Benchmark for Tb2Ti3Si4 (P41212)

Volume. Calculations give 17.97 Å³/atom with r2SCAN. Measurements give 17.55 Å³/atom (diffraction).